{"compound": "Sr₂Cu₂ZrSe₅", "space_group": "#12", "system": "at 300 K", "method": "r2SCAN meta-GGA", "lattice thermal conductivity [W/(m K)]": 1.1, "isotopically pure lattice thermal conductivity [W/(m K)]": 1.1, "lattice thermal conductivity in 100 nm grains [W/(m K)]": 0.98, "lattice thermal diffusivity [mm²/s]": 0.67, "isochoric heat capacity [MJ/(m³ K)]": 1.70, "heat capacity weighted anharmonic linewidth percent of frequency": 5.1}
{"compound": "CaTiS₃", "space_group": "#62", "system": "conduction electrons", "method": "r2SCAN+SOC", "remark": "The undoped crystal's own electrons and holes change the coefficient by 10 μV/K or more up to 10¹⁸ per cm³ at 600 K and up to 10¹⁹ at 900 K, and the second set's often at heavier doping and lower temperature too. Those values hang on the gap, and on giving electrons and holes the same relaxation time. r2SCAN usually makes a gap too narrow. HSE06 gives these bands a gap of 1.00 eV", "Seebeck coefficient at 600 K (doping 1e+18 per cm³) [μV/K]": -490, "Seebeck coefficient at 600 K (doping 1e+19 per cm³) [μV/K]": -465, "Seebeck coefficient at 600 K (doping 1e+20 per cm³) [μV/K]": -272, "Seebeck coefficient at 600 K (doping 1e+21 per cm³) [μV/K]": -99}
{"compound": "KCu₂VS₄", "space_group": "#40", "method": "r2SCAN meta-GGA", "strongest infrared line [cm-1]": 484, "strongest infrared line's intensity [km/mol]": 243, "total infrared intensity [km/mol]": 1083, "highest polar longitudinal frequency [cm-1]": 497}
{"compound": "wollastonite (CaSiO₃)", "space_group": "#2", "system": "at 600 K", "method": "r2SCAN meta-GGA", "lattice thermal conductivity (a) [W/(m K)]": 2.4, "lattice thermal conductivity (b) [W/(m K)]": 3.5, "lattice thermal conductivity (c) [W/(m K)]": 2.2}
{"compound": "MgNiO₂", "space_group": "#141", "system": "at 300 K", "method": "r2SCAN+U", "frequency below which heat is carried in 100 nm grains (50%) [cm-1]": 142, "frequency below which heat is carried in 100 nm grains (90%) [cm-1]": 378}
{"compound": "Cs4Fe2O5", "space_group": "C2/c", "method": "r2SCAN+U and HSE06", "strongest infrared line [cm-1]": 628, "strongest infrared line's intensity [km/mol]": 1245, "total infrared intensity [km/mol]": 5097, "highest polar longitudinal frequency [cm-1]": 735}
{"compound": "CaLa₂Se₄", "space_group": "#10", "system": "at 300 K", "method": "r2SCAN+rVV10", "cubic forces at classical thermal displacements percent of harmonic": 19, "four phonon percent of heat carrying phonons scattering": 7, "tunnelling percent of conductivity": 3}
{"compound": "Ac₂O₃", "space_group": "#164", "method": "r2SCAN meta-GGA", "mean on site force constant (Ac) [N/m]": 195, "mean on site force constant (O) [N/m]": 105}
{"compound": "La₂Hf₂O₇", "space_group": "#36", "method": "r2SCAN meta-GGA", "remark": "without LO-TO splitting", "top optical phonon [cm-1]": 775, "observed": "La2Hf2O7 (pyrochlore, Fd-3m): highest zone-centre phonon = 755 cm⁻¹ (powder, highest Raman-active mode, F2g, Raman spectroscopy)"}
{"compound": "Y₂(SO₄)₃", "space_group": "#167", "method": "r2SCAN meta-GGA", "mean on site force constant (Y) [N/m]": 252, "mean on site force constant (S) [N/m]": 1279, "mean on site force constant (O) [N/m]": 375}
{"compound": "monoclinic InSe", "method": "r2SCAN and r2SCAN+rVV10", "electronic permittivity": 9.92, "ionic permittivity": 6.08, "refractive index": 3.15, "birefringence": 0.703, "reflectance below the gap": 0.268, "electronic polarisability [Å³ per formula unit]": 9.52, "observed": "InSe (layered, R3m): electronic permittivity = 7.34 (in the basal plane, reflectivity)"}
{"compound": "V₅S₆", "space_group": "#163", "method": "r2SCAN meta-GGA", "highest phonon frequency [cm-1]": 363, "mean phonon frequency [cm-1]": 247, "Debye temperature of the mean phonon frequency [K]": 474, "widest phonon gap [cm-1]": 0, "zero point energy [meV/atom]": 45.9, "isochoric specific heat at 298 K [J/(g K)]": 0.541}